DFT results

| formula | symmetry | system | method | remark | highest zone-center phonon [cm⁻¹] | experiment |
|---|---|---|---|---|---|---|
| SnSiGe2 | P3m1 | +1% biaxial strain in the (0001) plane | GFN1-xTB (tight binding) | without LO-TO splitting | 298 | - |
| CoPdSbAs | Pmm2 | - | SevenNet-l3i5 (machine-learned potential) | without LO-TO splitting | 255 | - |
| CrNbS4 | P-6m2 | - | rVV10 | doubtful; without LO-TO splitting | 438 | - |
| ordered HfSn0.5Si0.5O4 | I-4m2 | - | r2SCAN+D3(BJ)-ATM | without LO-TO splitting | 959 | - |
| BiSbTe3 | - | sheet, -0.5% biaxial strain in its plane | PBEsol | without LO-TO splitting | 173 | - |
| TiMoCoAl | Pmmm | +3% biaxial strain in the (010) plane | PET-OMat-S (machine-learned potential) | without LO-TO splitting | 336 | - |
| Cu5Co3 | Im-3m | - | PBEsol | without LO-TO splitting | 290 | - |
| WS2 | P63/mmc | -2.4% biaxial strain in the (0001) plane | r2SCAN+D3(BJ)-ATM | without LO-TO splitting | 454 | WS2 (P63/mmc): highest zone-centre phonon = 438 cm⁻¹ (at 300 K, by infrared reflectance, on a pressed pellet) |
| antifluorite Na2S | - | +0.8% biaxial strain in the (001) plane | RPBE | without LO-TO splitting | 193 | - |
| Al2CoRu | P4/mmm | +6.75% shear strain between [110] and [001] | MACE-MPA-0 (machine-learned potential) | without LO-TO splitting | 373 | - |
| B1 AsLa | - | at 4 GPa | PBEsol | without LO-TO splitting | 145 | - |
| ordered Mg0.75Cd0.25 | Pm-3m | +0.8% uniaxial strain along [001] | PBEsol | without LO-TO splitting | 253 | - |
| auricupride (AuCu3) | - | - | EAM (force field) | without LO-TO splitting | 229 | - |
| ordered W0.5Mo0.5STe | P-6m2 | -0.8% biaxial strain in the (0001) plane | rVV10 | without LO-TO splitting | 412 | - |
| KYS2 | R-3m | at 1 GPa | PBE | without LO-TO splitting | 270 | - |
| B2 AlPt | Pm-3m | -0.75% biaxial strain in the (001) plane | MEAM (force field) | without LO-TO splitting | 355 | - |
| ordered Ga0.5Al0.5N | Pmn21 | - | SevenNet-l3i5 (machine-learned potential) | without LO-TO splitting | 706 | - |
| cubic BaZrO3 | Pm-3m | started as Pm-3m | PBE | without LO-TO splitting | 470 | highest zone-centre phonon = 516 cm⁻¹ (cubic perovskite, single crystal, infrared reflectivity with Kramers-Kronig analysis) |
| Al3InP4 | P-43m | - | PBEsol | without LO-TO splitting | 423 | - |
| ordered Mg0.2Zn0.8S0.8Se0.2 | R3m | - | MACE-MPA-0 (machine-learned potential) | without LO-TO splitting | 360 | - |
| AsGa3NP | Imm2 | - | PET-OMAD-S (machine-learned potential) | without LO-TO splitting | 453 | - |
| ordered Si0.5Sn0.5 | P63mc | - | GFN1-xTB (tight binding) | without LO-TO splitting | 361 | - |
| WCrB8 | C2/m | - | MACE-MPA-0 (machine-learned potential) | without LO-TO splitting | 856 | - |
| FeLa2S6Zr | Fm-3m | - | MACE-MPA-0 (machine-learned potential) | without LO-TO splitting | 424 | - |